Computed values

AuBS2 (space group I-42d) by HSE (remark: doubtful: it includes the strain energy of another functional's geometry) -> enthalpy of formation -0.12 eV/atom
Sn<sub>3</sub>Fe<sub>4</sub> (space group I4/mmm) by r2SCAN+rVV10 -> calculated bandgap energy 0.00 eV
W2Co (space group I4/mcm) by HSE -> lowest zone-centre optic mode frequency (negative when imaginary) -71.60 cm^-1
chalcopyrite AlCuS<sub>2</sub> (space group I-42d), uniaxial strain ∥ [001]: +3% by GGA-PBEsol -> ε(0) 8.9 [experiment: unstrained AlCuS2 (I-42d): static permittivity = 7.78 (average over crystal directions)]
B<sub>8</sub>P<sub>3</sub>As<sub>4</sub>Sb (space group Pm) by r²SCAN (remark: without LO-TO splitting) -> highest phonon wavenumber at q = 0 (without LO–TO splitting) 800 cm^-1
Mg<sub>2</sub>Be<sub>2</sub>Se<sub>3</sub>Te (space group R3m) by r²SCAN -> density 3.864 g/cm3, nearest-neighbor distance averaged over all atoms 2.374 Å, lattice parameter a 3.990 Å, length of lattice vector c 40.32 Å, average of the 4 shortest interatomic distances from the Mg site 2.608 Å
Ga<sub>2</sub>AuTi (space group P4/mmm) by r²SCAN -> enthalpy of formation -0.43 eV/atom
CuNiMg (space group Imma) by GGA-PBEsol -> electrical resistivity at 300 K 7.5 μΩ·cm
L12 Ni<sub>3</sub>Mn, uniaxial strain ∥ [110]: +1% by PET-OMat-S (machine-learned potential) -> lowest zone-centre optic mode frequency (negative when imaginary) 205.3 cm^-1
In<sub>3</sub>Sc<sub>2</sub>GaN<sub>6</sub> (space group P3m1) by PET-OMat-S (machine-learned potential) -> bulk modulus B 175 GPa
Sc2S3 (space group R-3), at 0.5 GPa by AM05 -> calculated minimum direct energy gap 1.629 eV [experiment: Sc2S3 (Fddd) at ambient pressure: band gap = 2.8 eV]
Ga<sub>2</sub>NP (space group P3m1) by BEEF-vdW -> lowest zone-centre optic mode frequency (negative when imaginary) 57.55 cm^-1
Pt<sub>2</sub>TiSe<sub>4</sub>Te<sub>2</sub> (space group P-3m1) by r2SCAN+D3(BJ) -> lowest zone-centre optic mode frequency (negative when imaginary) 26.65 cm^-1
Ga<sub>4</sub>N<sub>2</sub>PAs (space group I-4) by AM05 -> calculated bandgap energy 1.00 eV
IrFrF<sub>6</sub> (space group R-3) by GGA-PBEsol -> lowest zone-centre optic mode frequency (negative when imaginary) 43.49 cm^-1
GaNbHfC (space group P-3m1) by optB88-vdW -> calculated bandgap energy 0.00 eV
MoBaO<sub>4</sub> (space group I4<sub>1</sub>/amd) by r²SCAN -> lowest zone-centre optic mode frequency (negative when imaginary) 56.10 cm^-1, κ<sub>l</sub>,avg (300 K) 2.959 W/(m K), phonon thermal conductivity κ<sub>ph</sub> in the plane normal to c at room temperature 2.384 W/(m K), directionally averaged lattice thermal conductivity at room temperature without isotope scattering 2.973 W/(m K)
Ba2SrAs2 (space group P-3m1), +1.5% biaxial strain in the (0001) plane by r²SCAN -> lowest zone-centre optic mode frequency (negative when imaginary) 70.94 cm^-1
BiIn<sub>2</sub>Ni<sub>4</sub>Ti<sub>4</sub>Sb (space group I-4), under biaxial strain of -1% in the (001) plane by HSEsol -> lowest zone-centre optic mode frequency (negative when imaginary) 95.94 cm^-1
PdCa<sub>2</sub>Se (space group R-3m) by vdW-DF2 -> volume per atom 27.7 Å^3/atom
PbO<sub>2</sub> (space group C2/m), under 3 GPa pressure by r2SCAN+SOC (remark: doubtful: the gap is so narrow that the bands may be crossed or inverted) -> calculated bandgap energy 0.13 eV [experiment: PbO2 (β, P42/mnm) at ambient pressure: optical gap = 1.7 eV]
In<sub>4</sub>SbPBi<sub>2</sub> (space group I-4) by PET-MAD-S 1.6+D3(BJ) (machine-learned potential) -> arithmetic mean of the Voigt and Reuss shear moduli 21.14 GPa, Hill Young's modulus E<sub>H</sub> 54.86 GPa, maximum zone-centre phonon frequency ω<sub>max</sub> of the modelled cell 293.3 cm^-1, excess enthalpy over a mechanical mixture of I-42d In<sub>2</sub>SbBi and I-42d In<sub>2</sub>PBi 7.475 meV/atom, polycrystalline Poisson's ratio ν (Hill average) 0.297, polycrystalline longitudinal elastic wave velocity v<sub>l</sub> 3.379 km s⁻¹
Ru2GaAl (space group P4/mmm) by DFT-LDA -> single-crystal elastic constant C13 180.9 GPa, single-crystal elastic constant C33 353.6 GPa, single-crystal elastic constant C44 136.0 GPa, polycrystalline Poisson's ratio ν (Hill average) 0.294, polycrystalline longitudinal elastic wave velocity v<sub>l</sub> 6.401 km s⁻¹, isotropic aggregate V<sub>S</sub> 3.456 km s⁻¹
Pd<sub>2</sub>NbTi (space group P4/mmm) by AM05 -> volume per atom 15.3 Å^3/atom
Al<sub>3</sub>Ga<sub>2</sub>ZnMg<sub>3</sub> (space group P-62m) by GGA-PBEsol -> volume per atom 17.9 Å^3/atom
ordered Mg<sub>0.75</sub>Zn<sub>0.25</sub>Se (space group Cm) by r²SCAN -> enthalpy of formation -1.30 eV/atom
ordered Mg<sub>0.25</sub>Zn<sub>0.75</sub>Te (space group P-43m) by WC -> calculated minimum direct energy gap 1.225 eV [experiment: Mg0.25Zn0.75Te (alloy, F-43m): band gap = 2.4 eV (UV-vis-NIR transmittance)]
BaScCuSe3 (space group Cmcm) by vdW-DF2 -> calculated minimum direct energy gap 0.984 eV
In4N2PSb (space group P3m1) by r²SCAN (remark: without LO-TO splitting) -> highest phonon wavenumber at q = 0 (without LO–TO splitting) 509 cm^-1
AlPTeSe3 (space group P1) by DFT-LDA (remark: doubtful: it includes the strain energy of another functional's geometry) -> enthalpy of formation -0.23 eV/atom
ZrCa<sub>6</sub>Se<sub>8</sub> (space group Fm-3m), under 2 GPa pressure by PBEsol0 -> calculated bandgap energy 3.04 eV
Pt2Mo-type Ni<sub>2</sub>V, uniaxial strain ∥ [001]: +3% by PET-OMAD-S (machine-learned potential) -> volume per atom 11.1 Å^3/atom [experiment: unstrained Ni2V (Immm): volume = 11.57 Å³/atom (diffraction)]